Calculated properties

Experiment gives unstrained MgCO3 (R-3c) a highest zone-centre phonon of 1446 cm⁻¹ (single crystal, Raman). Within DFT (PBEsol), magnesite (MgCO3) (R-3c) (-1.5% biaxial strain in the (0001) plane) (remark: without LO-TO splitting) is found to have a top zone-centre optical mode of 1462 1/cm. Within DFT (PBEsol), HfTiSn2 (P4/mmm) (remark: without LO-TO splitting) is found to have a top zone-centre optical mode of 236 1/cm. Hg6ZnS2Se5 (R3m) (+2.25% shear deformation between [0001] and [1-100]) was studied in Stillinger-Weber (force field) (remark: without LO-TO splitting), where its top zone-centre optical mode equals 340 1/cm. YNi2Al3 (P6/mmm) was studied in MACE-MPA-0 (machine-learned potential) (remark: without LO-TO splitting), where its top zone-centre optical mode equals 444 1/cm. Within r2SCAN meta-GGA, YTlGeBr6 (P312) (remark: without LO-TO splitting) is found to have a top zone-centre optical mode of 198 1/cm. Within HSE06 hybrid DFT, L12 Ni3Fe (uniaxial strain ∥ [110]: -3%, transverse dimensions constant) (remark: without LO-TO splitting) is found to have a top zone-centre optical mode of 329 1/cm. Within r2SCAN meta-GGA, CaMg2Ag2 (I4/mmm) ((100)-plane biaxial strain: +1%) (remark: doubtful: the k-mesh, or the interpolation on it, may be too coarse; without LO-TO splitting) is found to have a top zone-centre optical mode of 277 1/cm. Within PET-OMAD-S (machine-learned potential), MgCd2Se3 (Cmc21) (-2% biaxial strain in the (001) plane) (remark: without LO-TO splitting) is found to have a top zone-centre optical mode of 286 1/cm. Experimentally, unstrained Ge3N4 (Fd-3m) has a highest zone-centre phonon of 854 cm⁻¹ (polycrystal, Raman). Within r2SCAN meta-GGA, Ge3N4 (P31c) (+2.4% uniaxial strain along [11-20], other dimensions held) (remark: without LO-TO splitting) is found to have a top zone-centre optical mode of 879 1/cm. LiAgIn2 (Fm-3m) was studied in vdW-DF (remark: without LO-TO splitting), where its top zone-centre optical mode equals 180 1/cm. Within r2SCAN meta-GGA, KZrPO5 (C2/c) (fixed AgZrPO5 cell) (remark: without LO-TO splitting) is found to have a top zone-centre optical mode of 1098 1/cm. Pt3Al (Pm-3m) was studied in HISS+SOC (remark: without LO-TO splitting), where its top zone-centre optical mode equals 226 1/cm. La5Ag (P4/mmm) ((110)-plane biaxial strain: +2%) was studied in DFT (PBEsol) (remark: without LO-TO splitting), where its top zone-centre optical mode equals 102 1/cm. Within r2SCAN meta-GGA, TaNbP2 (Pmm2) (+1.5% biaxial strain in the (010) plane, other dimensions held) (remark: without LO-TO splitting) is found to have a top zone-centre optical mode of 388 1/cm. ordered W0.5Mo0.5S2 (R3m) was studied in vdW-DF-C09 (remark: without LO-TO splitting), where its top zone-centre optical mode equals 467 1/cm. Within DFT (PBEsol), V4In3 (P6/mmm) (fixed Ti4In3 cell) (remark: doubtful: the pseudopotential, basis or grid may have caused an error; without LO-TO splitting) is found to have a top zone-centre optical mode of 365 1/cm.